Computed values

Calculations on Sc3RhAl3Sn2 [P-62m] with PBEsol yield a polycrystalline shear modulus in the Voigt-Reuss-Hill approximation of 61.65 GPa, a Hill Young's modulus EH of 152.2 GPa, a C11 of 159.5 GPa, a C12 of 55.11 GPa, a C13 of 64.47 GPa and a C33 of 173.2 GPa.

Calculations on GaAl5P5As [Pm] with HSE06 yield a computed largest energy gap near the Fermi level of 2.133 eV and a computed energy of the lowest unoccupied state relative to the highest occupied state of 2.133 eV.

With HSE06, we obtain for the (001) PtGeSb surface [P2_1/c] (t_film = 5.8 Å) a near-Fermi-level density of states (DOS, window half-width ≈ 0.2 eV) of 0.161 states/eV per atom.

With DSH, we obtain for HgZn5Te6 [R3] a computed largest energy gap near the Fermi level of 2.102 eV and a computed energy of the lowest unoccupied state relative to the highest occupied state of 2.102 eV.

Calculations on the (11-20) surface of MgPbF6 [R-3] (8.0 Å film) with r2SCAN+SOC yield an EA of 6.37 eV.

With r2SCAN, we obtain for the (100) La2Rh2In3 surface [C2/m] (t_film = 14.1 Å) a computed bandgap of 0.00 eV.

Calculations on the (001) Y5InSe4 surface [I4/m] (t_film = 8.7 Å) with MS-B86bl yield a near-Fermi-level density of states (DOS, window half-width ≈ 0.2 eV) of 0.375 states/eV per atom.

Calculations on GdBiS3 [Cm] with PBEsol yield a cell volume per atom of 28.4 Å^3/atom.

With r2SCAN, we obtain for SrAg4Ge2 [Cmmm] a cell volume per atom of 20.4 Å^3/atom.

Calculations on PbZrO3 [R3c] with PBEsol yield a cell volume per atom of 14.2 Å^3/atom. As measured, PbZrO3 (Pbam) has a volume of 14.25 Å³/atom (300 K, diffraction).

Calculations on the (100) surface of MgCd2Hg2S5 [Imm2] (8.2 Å film) with PBEsol+D3 yield a VBM depth below vacuum of 5.87 eV.

Calculations on Mg2NiCu [Fm-3m] with MACE-MPA-0 (machine-learned potential) yield a ΔEf of -0.11 eV atom⁻¹.

Calculations on the (100) surface of LaRuIrGa2 [I-4m2] (8.7 Å film) with PBEsol yield a γ_surf of 1.80 J/m².

With optB86b-vdW, we obtain for a neutral Pd_In center in MnPd6In [P4/mmm] (relative to the pure elements, supercell of 32 atoms) (remark: doubtful: it includes the strain energy of another functional's geometry) a defect formation enthalpy ΔHf of 1.73 eV.

Calculations on a neutral Cu interstitial in Ca2Pt7CuP3 [I-4m2] (26-atom cell, from the pure elements) with PBEsol yield a defect formation enthalpy ΔHf of 0.44 eV.

Calculations on a neutral V_Pd center (site 2 of 3) in Pd5AuAl6 [P2/m] (24-atom host supercell) with LDA yield a near-Fermi-level density of states (DOS, window half-width ≈ 0.4 eV) of 0.283 states/eV per atom.

With LDA, we obtain for a neutral V_S center (next to 3 Be and 1 Zn) in Be2Zn3S3Se2 [R3m] (relative to the pure elements, supercell of 40 atoms) (remark: doubtful: it includes the strain energy of another functional's geometry) a defect formation enthalpy ΔHf of 4.81 eV.

With HSE06, we obtain for a neutral Zn vacancy in Ca2Pd3Zn [R-3m] (24-atom cell) a near-Fermi-level density of states (DOS, window half-width ≈ 0.4 eV) of 0.286 states/eV per atom.

Calculations on the (0001) Rh7Ni2 surface [P-31m] (t_film = 12.8 Å) with r2SCAN yield a total magnetic moment per atom of 0.48 μ_B/atom.

Calculations on a Co_Ag center in LaAgCdP2 [P3m1] (1 out of 9) with HSE06 yield a computed largest energy gap near the Fermi level of 1.102 eV, a computed energy of the lowest unoccupied state relative to the highest occupied state of 1.102 eV, a total spin moment per cell of 2 μB and a maximum local spin moment of 1.962 μB.

Calculations on a 2D sheet of TiSe2 [R-3m] (layer number N = 1) with r2SCAN (remark: doubtful) yield an electron work function of 5.40 eV.

With HSE06, we obtain for the (110) surface of pyrite-type GeN2 [Pa-3] (9.9 Å film) an electron work function of 4.96 eV.

Calculations on Ta2Ir5RuSi4 [I4/mmm] with OFR2 (remark: doubtful: the average over energy may be far from the value at the Fermi level itself, and can even change the other way) yield a near-Fermi-level density of states (DOS, window half-width ≈ 0.4 eV) of 0.478 states/eV per atom.

Calculations on Sn substituting for Al in RuNiGaAl [Pmmm] (1 in 8) with r2SCAN yield a length of lattice vector a of 3.039 Å, a b-axis lattice constant of 4.117 Å, a c-axis length of 4.109 Å, a mean distance between the dopant and its 8 nearest neighbours of 2.602 Å and an atomic volume change ΔΩ/Ω0 of 1.903 %.